defect chalcopyrite HgGa2Se4 (I-4); vdW-DF-cx; energy of formation: -0.46 eV per atom
phenacite-type Ge3N4; HSE06+D3; energy of formation: -0.18 eV per atom [observed: Ge3N4 (phase not stated): formation enthalpy -61.9 kJ/mol (298 K)]
Ba3V2O8 (R-3m, #166); PBEsol; energy of formation: -2.96 eV per atom
RbBa2P5O15 (Pc, #7); HSE06; energy of formation: -2.58 eV per atom
body-centered cubic Ag3PO4; PBE0; energy of formation: -1.17 eV per atom [observed: formation enthalpy -988.31 kJ/mol]
PdPb2 (I4/mcm, #140); HSE06+D3; energy of formation: -0.32 eV per atom
rock-salt MgS (Fm-3m); MS2; energy of formation: -1.60 eV per atom [observed: formation enthalpy -346 kJ/mol, or -1.793 eV/atom (298.15 K)]
RbBO2 (R-3c, #167); BEEF-vdW, with its ensemble's spread; energy of formation: -2.30 eV per atom [observed: formation enthalpy -232 kcal/mol (298 K)]
CsAg5Te3 (P42/mnm, #136); r²SCAN; energy of formation: -0.37 eV per atom
Na2O2 (P-62m, #189); PET-MAD (a learned potential that was trained on r²SCAN), at its own relaxed structure and not DFT's; energy of formation: -1.21 eV per atom [observed: formation enthalpy -504.6 kJ/mol (298 K)]
spinel ZnFe2O4 (Fd-3m); BEEF-vdW, with its ensemble's spread; energy of formation: -1.30 eV per atom [observed: formation enthalpy -1169.4 kJ/mol]
K4Ge(P2S6)2 (C2/c, #15); r²SCAN; energy of formation: -0.79 eV per atom
AuCl3 (P21/c, #14); PET-OMat (a learned potential that was trained on PBE), at its own relaxed structure and not DFT's; energy of formation: -0.28 eV per atom [observed: formation enthalpy -28.3 kcal/mol (298 K)]
MnV2O4 (Fd-3m); vdW-DF-cx; energy of formation: -2.13 eV per atom
HgTe (F-43m, #216); PBE0; energy of formation: -0.29 eV per atom [observed: formation enthalpy -32.2 kJ/mol (cubic, 298 K)]
Tb3Fe5O12 (Ia-3d); LDA; energy of formation: -2.39 eV per atom
Co3O4 (Fd-3m, #227); LDA; energy of formation: -1.29 eV per atom [observed: formation enthalpy -866.7 kJ/mol (298 K)]
PrAs (Fm-3m); HSE06; energy of formation: -1.74 eV per atom [observed: formation enthalpy -73.4 kcal/mol (NaCl structure)]
Ta4AlC3 (P63/mmc); OFR2; energy of formation: -0.64 eV per atom
Sr2CaWO6 (P21/c, #14); revTPSS; energy of formation: -2.83 eV per atom
YAG (Y3Al5O12) (Ia-3d, #230); HSE06; energy of formation: -3.42 eV per atom [observed: formation enthalpy -7177 kJ/mol (298 K, calorimetry)]
CrB-type ScSi (Cmcm); HSEsol; energy of formation: -0.92 eV per atom
LaCu2 (P6/mmm); BEEF-vdW; energy of formation: -0.26 eV per atom
Na3MoO4Cl (P4/nmm, #129); BLYP; energy of formation: -2.19 eV per atom
C15 HoIr2; vdW-DF2; energy of formation: -0.90 eV per atom
Ta5Ge3 (I4/mcm, #140); LAK; energy of formation: -0.38 eV per atom
Cu2MnIn (Fm-3m, #225); SCAN; energy of formation: -0.05 eV per atom
CaC2-type LuC2; HSEsol; energy of formation: -0.20 eV per atom [observed: formation enthalpy -117 kJ/mol (298 K)]
beta-FeSe (P4/nmm, #129); LAK; energy of formation: -0.41 eV per atom [observed: formation enthalpy -75.3 kJ/mol (298 K)]
C54 TiSi2 (Fddd); MACE-MPA-0 (a learned potential that was trained on PBE), at its own relaxed structure and not DFT's; energy of formation: -0.56 eV per atom [observed: formation enthalpy -171 kJ/mol (solute-solvent drop calorimetry)]
alpha-P4S3 (Pnma, #62); PET-MAD (a learned potential that was trained on r²SCAN), at its own relaxed structure and not DFT's; energy of formation: -0.16 eV per atom [observed: formation enthalpy -224.6 kJ/mol (298 K)]
NaClO3 (P213, #198); PBE; energy of formation: -0.66 eV per atom [observed: formation enthalpy -83.6 kcal/mol]